Calculated properties

We ran DFT (PBEsol) on intermetallic AgCuAl in #156 and found that its C13 is 80.84 GPa, its C33 is 218.4 GPa and its C44 is 37.36 GPa.

When neutral antisite Co on the Hf sublattice in intermetallic HfCo2 in #227 (supercell size: 24 atoms, chemical potential limit: Hf-rich) is calculated with BLYP (remark: doubtful: it includes the strain energy of another functional's geometry), the ΔEf is 0.88 eV.

When intermetallic NiCu4 in #12 is calculated with EAM (force field), the Voigt–Reuss–Hill shear modulus is 55.14 GPa, the Young's modulus E in the Hill approximation is 147.1 GPa, the ν_VRH is 0.334, the polycrystalline longitudinal sound velocity is 4.991 km s⁻¹, the transverse acoustic velocity vT in polycrystalline form is 2.494 km s⁻¹ and the elastic Debye temperature θD is 366.7 K.

We ran HSEsol on the (001) surface of hafnium titanate (HfTiO4) in #13 (7.6 Å thick) and found that its computed minimum direct band gap is 3.805 eV.

We ran vdW-DF-cx on alpha-stannous oxide in #129 and found that its volume per atom is 17.9 Å^3/atom. When SnO (P4/nmm) is measured, the volume is 18.13 Å³/atom (296 K, diffraction).

We ran PBE+D3(BJ) on MgCdZn3Se5 in R3m (remark: doubtful: it includes the strain energy of another functional's geometry) and found that its formation enthalpy is -0.72 eV per atom.

When a (010)-oriented GaAl2P2As surface in #44 (17.6 Å thick) is calculated with PET-OMAD-S (machine-learned potential), the surface formation energy is 1.02 J m⁻².

We ran r2SCAN meta-GGA on As substituting for Te (site 5 of 5) in GaIn3GeTe5 in #5 (substituted fraction x = 1/15) and found that its electronic density of states near the Fermi level (within about 0.4 eV) is 0.367 states/eV per atom.

When a neutral S vacancy defect in shandite-type Sn2Co3S2 (28-atom simulation cell, with respect to the elemental phases) is calculated with SevenNet-l3i5 (machine-learned potential), the ΔEf is 1.88 eV.

When a neutral In vacancy (next to 4 P) in In3P2As in I-4m2 (30-atom cell, from the pure elements) is calculated with SevenNet-l3i5+D3(BJ) (machine-learned potential), the ΔEf is 2.92 eV.

When In3Ga2P5 in I-4m2 is calculated with DFT (PBE), the computed minimum direct band gap is 0.708 eV.

When a neutral Ag vacancy (8-fold site) in β-Ag2Te in P21/c (24-atom cell) is calculated with DFT (PBEsol), the electronic density of states near the Fermi level (within about 0.4 eV) is 0.275 states/eV per atom.

We ran DFT (PBEsol) on Cd substituting for In in InPS4 in #82 (substituted fraction x = 1/5) and found that its lattice parameter a is 5.627 angstrom, its cell length c is 8.978 angstrom, its average distance from the dopant site to its 4 nearest neighbors is 2.533 angstrom and its relative change in volume per atom is -0.605 %.

We ran rSCAN on B substituting for C (site 3 of 4) in 8H-SiC in P63mc (12.5% B) (remark: doubtful) and found that its total spin moment ms of the cell is 0.178 μ_B and its largest local spin magnetic moment μ_spin is 0.074 μ_B.

When a (110)-oriented L21 AlCo2Cr surface (8.0 Å thick) is calculated with PET-OMat-S (machine-learned potential), the surface formation energy is 2.29 J m⁻².

We ran DFT (PBE) on Bi substituting for Si in NiSi2 in Fm-3m (12.5% Bi) and found that its electronic density of states near the Fermi level (within about 0.4 eV) is 0.352 states/eV per atom.